DFT results

crystal, symmetry, case, method, remark, result, lab value
PtNbSe2, P63/mmc, -, DFT-r2SCAN, -, magnetic moment 0.0 Bohr magnetons per atom, -
iron(III) oxide, "C2/m, No. 12", -, DFT-HSE06, -, computed E_gap 3.2 eV, "Fe2O3 (hematite, R-3c): band gap = 2.2 eV (direct)"
LiAl3P2S2, "Pmc21, No. 26", -, DFT-HSE06, -, computed min. direct gap 3.16 eV, -
cobalt manganese fluoride (CoMn2F6), "C2/c, No. 15", -, r²SCAN+U, -, density ρ 4.50 g/cm3; energy above the lowest-energy combination of other phases 30 meV/atom, -
rubidium palladium chromium fluoride (RbPdCrF6), "Pnma, No. 62", -, r²SCAN+U, -, magnetic moment 0.1 Bohr magnetons per atom, -
(SCl3)(PCl6), "P3, No. 143", -, r²SCAN+D4, -, density ρ 1.54 g/cm3, -
OsOBr, "P2/c, No. 13", -, r²SCAN+rVV10, -, enthalpy of formation -0.2 eV/atom, -
sodium magnesium iodide (NaMgI3), "R-3, No. 148", -, DFT-r2SCAN, -, enthalpy of formation -1.3 eV/atom, -
vanadium monoxide, "P-62m, No. 189", -, DFT-r2SCAN, -, magnetic moment 0.0 Bohr magnetons per atom, -
CaNi3In2 intermetallic, "P6/mmm, No. 191", compare: mixture, PBE against the same mixture, -, PBE energy relative to the mixture of competing phases -1 meV/atom, -
LuAu2 intermetallic, "I4/mmm, No. 139", -, DFT-PBE, -, enthalpy of formation -0.9 eV/atom, -
lanthanum bismuth aluminum oxide (LaBiAl2O6), "Pc, No. 7", -, DFT-r2SCAN, -, magnetic moment 0.0 Bohr magnetons per atom, -
Fe5Si3O12, "R-3c, No. 167", -, r²SCAN+U, -, mean atomic volume 10 Å3/atom, Fe5Si3O12 (Ia-3d): volume = 10.06 Å³/atom (diffraction)
cesium gold telluride (CsAu3Te2), "P-3m1, No. 164", -, HSE06 with spin-orbit coupling, -, computed E_gap 2.3 eV, -
Na3NiO3, Pc, -, DFT-r2SCAN, -, magnetic moment 0.0 Bohr magnetons per atom, -
Li2SrCdN2, R-3m, -, DFT-r2SCAN, -, magnetic moment 0.0 Bohr magnetons per atom, -
La3HfSb5, P63/mcm, -, DFT-PBEsol, -, density ρ 8.13 g/cm3; DOS(EF) 0.32 per eV per atom, -
magnesium hafnium tantalum oxide (Mg2Hf3Ta2O13), "P1, No. 1", spin-unpolarized, DFT-PBE, -, density ρ 8.56 g/cm3; cohesive energy per atom 7.01 eV/atom, -
rubidium sodium vanadium oxide (RbNaV2O6), "P-1, No. 2", -, DFT-r2SCAN, -, G-modulus 11.4 GPa; Young's modulus (Y) 30 GPa, -
CsScHfO4, I-4, -, DFT-r2SCAN, -, mean atomic volume 24 Å3/atom, -
Sr3VHO4, "Pmmm, No. 47", -, r²SCANh, -, computed min. direct gap 2.48 eV; density ρ 5.02 g/cm3, -
PrMg3Bi4 intermetallic, "P-3m1, No. 164", -, DFT-r2SCAN, -, density ρ 7.11 g/cm3; energy above the lowest-energy combination of other phases 57 meV/atom; DOS(EF) 0.23 per eV per atom, -
europium zirconium selenide (EuZrSe3), "Pnma, No. 62", -, DFT-r2SCAN, the magnetic order is undecided, magnetic moment 0.0 Bohr magnetons per atom, -
magnesium zinc arsenide (MgZn2As2), "P-3m1, No. 164", -, DFT-r2SCAN, -, enthalpy of formation -0.4 eV/atom, -